jacutingaite (Pt2HgSe3), Au_Pt center (6-fold site), 25% Au
functional: DFT (r2SCAN)
density of states within about 0.4 eV of the Fermi level: 0.272 states/eV per atom

niobia(010) surface (Pmmn), 6.4 Å film
functional: HSE06@PBE
ionization energy: 7.02 eV
experiment: Nb2O5 (phase not stated): ionisation energy = 7.79 eV

trigonal Se (P3221), Te substituting for Se, 1 in 27
functional: PET-OMat-S+D3(BJ) (machine-learned potential)
substitution energy: 0.01 eV

B1 zirconium monocarbide
functional: DFT (PBE)
formation energy: -0.93 eV/atom
experiment: formation enthalpy = -1.05 eV/atom (298 K)

TlBi2(11-20) surface (P6/mmm), 5.8 Å film
functional: DFT (PBE)
remark: doubtful
density of states within about 0.2 eV of the Fermi level: 0.398 states/eV per atom

vanadium(III) oxyfluoride (Pmmn), freestanding sheet, 2 layers
functional: PBE+D3(BJ)
net magnetic moment: 0.67 μB/atom

β-Zr2N2S(11-20) surface, 7.1 Å film
functional: PET-OMAD-S (machine-learned potential)
surface energy: 1.60 J/m2

Ga3Al2As3Sb2 (R3m)
functional: DFT (PBEsol)
lowest optical phonon at the zone centre (negative if imaginary): 37.15 cm⁻¹

gallium(III) phosphide(110) surface, 11.7 Å film
functional: revPBE
electron affinity: 4.01 eV
experiment: electron affinity = 3.74 eV ((110) face, photoemission ionisation energy less the band gap)

HfTiCSi (Pmc2_1)
functional: DFT (PBE)
formation energy: -0.37 eV/atom

CsK2RbI2Br2 (I-4m2)
functional: DFT (PBE)
density: 3.079 g/cm³
mean distance to the nearest neighbour: 3.498 Å
lattice constant a: 7.316 Å
lattice constant c: 14.31 Å
mean distance from Rb to its 6 nearest neighbours: 3.664 Å
mean distance from K to its 6 nearest neighbours: 3.588 Å

HfTi2N3 (P-3m1)
functional: DFT (PBEsol)
lattice constant a: 3.055 Å
lattice constant c: 14.88 Å

ZrTiSe2Te2, I_Se center (next to 2 Ti and 1 Zr) in a sheet, 12.5% I
functional: DFT (PBE)
work function: 4.83 eV

Suzuki-type Li6MgCl8 (Fm-3m), Vac_Cl^0 center (6-fold site), 30-atom cell, from the pure elements
functional: DFT (r2SCAN)
remark: doubtful: it includes the strain energy of another functional's geometry
formation energy: 5.02 eV

GaAl3O6 (Pm), neutral H interstitial, 30-atom cell, from the pure elements
functional: WC
remark: doubtful: it includes the strain energy of another functional's geometry
formation energy: 2.61 eV

manganese thiochromite (Fd-3m), Cr_Mn^0 center, 28-atom cell
functional: DFT (PBEsol)
net spin moment of the cell: 5 μB
largest spin moment on one atom: 3.873 μB

SiSn (P6_3mc)
functional: DFT (r2SCAN)
computed band gap: 0.44 eV

WTiO4(010) surface (Cmmm), 3.4 Å film
functional: optB88-vdW
work function: 4.94 eV

Sn3SiC4 (P-43m), Si_Sn^0 center, 32-atom cell, from the pure elements
functional: DFT (PBEsol)
formation energy: -1.54 eV

NiAs-type BiNi
functional: r2SCAN+rVV10
computed band gap: 0.00 eV
experiment: band gap = 0 eV (B8_1, a metal, no gap)

EuSrO2(110) surface (P4/mmm), 10.3 Å film
functional: DFT (PBE)
density of states within about 0.2 eV of the Fermi level: 0.622 states/eV per atom
spin polarisation near the Fermi level: 81.91 %
largest spin moment on one atom: 6.576 μB

TiAu4 (I4/m), (110) surface, 4.6 Å film
functional: DFT (r2SCAN)
work function: 4.67 eV

LiCuCl2(11-20) surface (P3m1), 5.8 Å film
functional: PBE+D3
electron affinity: 2.87 eV

LaY2LuO6 (P3m1), Zr_Y center (4-fold site), 1 in 6
functional: DFT (PBE)
lattice constant a: 3.701 Å
lattice constant c: 11.84 Å
mean distance from the doped site to its 4 nearest neighbours: 2.168 Å
change in volume per atom: -1.011 %

Hf2SeTe3 (P3m1), Vac_Te^0 center (site 3 of 3), 24-atom cell, from the pure elements
functional: SevenNet-0 (machine-learned potential)
remark: doubtful: it includes the strain energy of another functional's geometry
formation energy: 1.54 eV

c-boron nitride(110) surface, 10.2 Å film
functional: DFT (PBEsol)
mean distance to the nearest neighbour: 1.523 Å
distance between the film's outermost nuclei: 8.919 Å
shortest distance between two atoms: 1.454 Å

cubic aluminium phosphide(110) surface, 3.9 Å film
functional: DFT (PBEsol)
remark: doubtful: it includes the strain energy of another functional's geometry
surface energy: 0.80 J/m2

GeSi5N8 (I-4), Vac_N^0 center (next to 1 Ge and 2 Si), 28-atom cell
functional: DFT (PBE)
mean outward shift of the defect site's first shell of neighbours: -0.085 Å
largest shift of a host atom: 0.342 Å

PtNiAl2(100) surface (I4/mmm), 4.1 Å film
functional: DFT-LDA
density of states within about 0.2 eV of the Fermi level: 0.543 states/eV per atom

SnSiO4 (Cmmm), (010) surface, 12.9 Å film
functional: DFT (PBE)
remark: doubtful: it includes the strain energy of another functional's geometry
surface energy: 1.02 J/m2

aluminium diboride(11-20) surface (P6/mmm), 6.0 Å film
functional: DFT-LDA
density of states within about 0.2 eV of the Fermi level: 0.234 states/eV per atom

MnFe3 (P4/mmm), neutral Fe vacancy (next to 4 Fe and 4 Mn), 32-atom cell, Fe-rich
functional: DFT (r2SCAN)
remark: doubtful: it includes the strain energy of another functional's geometry
formation energy: 2.39 eV